First-principles data

r2SCAN predicts that orthorhombic F3OW [Cmcm, No. 63] has a mean density of states in a window of roughly ±0.4 eV centred on EF of 0.551 states/eV per atom.
HSE12s predicts that monoclinic Cl3La2Y [C2/m, No. 12] has a mean density of states in a window of roughly ±0.4 eV centred on EF of 0.617 states/eV per atom.
r2SCAN predicts that orthorhombic PdPt2Y [Cmmm, No. 65] has a mean density of states in a window of roughly ±0.4 eV centred on EF of 0.634 states/eV per atom.
HSE06 predicts that SrCu2O3 [Cmmm] (at 15 GPa) has a mean density of states in a window of roughly ±0.4 eV centred on EF of 0.225 states/eV per atom.
HSE06 gives monoclinic Ca5NbO6 [C2/m, No. 12] (uniaxially strained by +2.4% along [100], zero transverse strain) (remark: doubtful: the cells may be in different spin or electronic states, so their differences needn't come from the stated change) a mean density of states in a window of roughly ±0.4 eV centred on EF of 0.276 states/eV per atom, a total energy per atom referenced to zero strain of 21.84 meV/atom and a uniaxial stress (tension positive) of 4.133 GPa.
r2SCAN+SOC predicts that monoclinic In3Lu6N2P [C2/m, No. 12] has a mean density of states in a window of roughly ±0.4 eV centred on EF of 0.356 states/eV per atom.
PBEsol gives orthorhombic P5Ta3 [Cmcm, No. 63] (biaxially strained by +3% in the (010) plane, cell otherwise fixed) (remark: doubtful: this method may have relaxed the cell to another structure than the given one) a mean density of states in a window of roughly ±0.4 eV centred on EF of 0.468 states/eV per atom, a total energy per atom referenced to zero strain of 23.83 meV/atom and an average in-plane stress (tensile positive) of 6.717 GPa.
LDA gives tetragonal Pt8Zr [I4/mmm, No. 139] a mean density of states in a window of roughly ±0.4 eV centred on EF of 0.855 states/eV per atom.
PBEsol gives tetragonal platinum silicide (PtSi) [P4/nmm, No. 129] a mean density of states in a window of roughly ±0.4 eV centred on EF of 0.165 states/eV per atom, a directionally averaged bare plasma frequency of 4.549 eV, a basal-plane Drude plasma energy ħω_p of 4.501 eV, a ħω_p,c of 4.643 eV, a directionally averaged resistivity–mean free path product of 23.59 10⁻¹⁶ Ω m² and an ab-plane ρ × λ of 24.81 10⁻¹⁶ Ω m². In experiments on PtSi (Pnma), the plasma energy is 3.69 eV (film, IR ellipsometry).
HSE06 predicts that orthorhombic Al9NbTaW [Fmm2, No. 42] has a mean density of states in a window of roughly ±0.4 eV centred on EF of 0.261 states/eV per atom.
r2SCAN gives NbV2Au9 [P-3m1] a mean density of states in a window of roughly ±0.4 eV centred on EF of 0.801 states/eV per atom, a spin polarization near EF of 35.91 %, a maximum phonon frequency at Γ (simulation cell) of 177.5 cm^-1 and a largest on-site spin moment of 2.852 μ_B.
HSE06 gives WNb2Al9 [Fmmm] a mean density of states in a window of roughly ±0.4 eV centred on EF of 0.263 states/eV per atom.